Calculated properties

Q: What does r2SCAN meta-GGA give for a (100)-oriented CTi2 surface (space group Pnma, orthorhombic) (14.9 Å film)?
A: The theoretical bandgap energy is 0.0 eV.

Q: What does HSE06 hybrid DFT give for a (110)-oriented AlNaSe2 surface (space group I-42d, tetragonal) (9.4 Å film)?
A: The theoretical bandgap energy is 3.6 eV.

Q: What does HSE06 hybrid DFT give for a (11-20)-oriented RbSb2TlZn2 surface (space group P-3m1, trigonal) (6.8 Å film)?
A: The theoretical bandgap energy is 1.0 eV.

Q: What does HSE06 hybrid DFT give for Cd3S2Se2Zn (space group Amm2, orthorhombic)?
A: The theoretical bandgap energy is 0.9 eV.

Q: What does HSE06 hybrid DFT give for AgCl3Mg (space group R-3, rhombohedral)?
A: The theoretical bandgap energy is 4.6 eV.

Task: estimate the HSE06 hybrid DFT result for a (10-10)-oriented NiAs-type NiPo surface (10.8 Å film).
Answer: theoretical bandgap energy 0.0 eV

Task: estimate the rev-vdW-DF2 result for Ge2SeTe (space group Cm, monoclinic).
Answer: theoretical bandgap energy 0.5 eV

Q: What does HISS give for a (100) surface slab of GeNi3 (about 9 Å thick, with Ru for the outermost Ni)?
A: The theoretical bandgap energy is 0.0 eV.

Q: What does rVV10 give for a 2D form of Nb3Se8W (space group Cm, monoclinic) (2 layers)?
A: The theoretical bandgap energy is 0.0 eV.

Task: estimate the HSE06 hybrid DFT result for a (111) film of VRu3 (about 9 Å thick, with Ni for the outermost Ru).
Answer: theoretical bandgap energy 0.0 eV

Q: What does rev-vdW-DF2 give for a (110) surface slab of GaInLaY (about 8 Å thick, with Pb for the outermost In)?
A: The theoretical bandgap energy is 0.0 eV.

Task: estimate the HSE06 hybrid DFT result for a (100) surface slab of AuLaPtSi2 (about 11 Å thick (on the ordered crystal's own axes)).
Answer: theoretical bandgap energy 0.0 eV

Task: estimate the PBEsol+DMFT result for C4CoRuSc2 (space group P-4m2, tetragonal).
Answer: theoretical bandgap energy 0.0 eV

Q: What does BEEF-vdW give for a (110)-oriented Hf2SiZn surface (space group P2_1/m, monoclinic) (8.9 Å film)?
A: The theoretical bandgap energy is 0.0 eV.

Q: What does BLYP+D3 give for the (010) surface of Sr2HgAsSb (space group Cmc21) (16.7 Å film)?
A: The theoretical bandgap energy is 0.5 eV.

Q: What does HSE06 hybrid DFT give for a (010)-oriented AgPdS4 surface (space group P2/c, monoclinic) (3.9 Å film)?
A: The theoretical bandgap energy is 0.0 eV.

Q: What does HSE06 hybrid DFT give for Hf2MoN2Ti (space group Amm2, orthorhombic)?
A: The theoretical bandgap energy is 0.0 eV.

Q: What does DFT (PBEsol) give for a (100)-oriented As4BeGe2Zn surface (space group I-42m, tetragonal) (13.8 Å film)?
A: The theoretical bandgap energy is 0.0 eV.

Task: estimate the optPBE-vdW result for a (101)-oriented Ba2Zn surface (space group I4/mcm, tetragonal) (11.0 Å film).
Answer: theoretical bandgap energy 0.0 eV

Q: What does MS1 give for Ni5Pd3Cu4Sn4 (space group Pmmm)?
A: The theoretical bandgap energy is 0.0 eV.

Task: estimate the HSE06 hybrid DFT result for IrRh3 (space group Pmmm, orthorhombic).
Answer: theoretical bandgap energy 0.0 eV

Task: estimate the r2SCAN+rVV10 result for Pb3Se8Sn5 (space group Cm, monoclinic).
Answer: theoretical bandgap energy 0.8 eV

Q: What does vdW-DF2 give for a (001)-oriented B31 NiSi surface (13.8 Å film)?
A: The theoretical bandgap energy is 0.0 eV.
In experiments on bulk NiSi (Pnma), the band gap is 0 eV (a metal, no gap).

Task: estimate the DFT (PBEsol) result for a (11-20)-oriented Hg2Se3Zn surface (space group P3m1, trigonal) (10.5 Å film).
Answer: theoretical bandgap energy 0.7 eV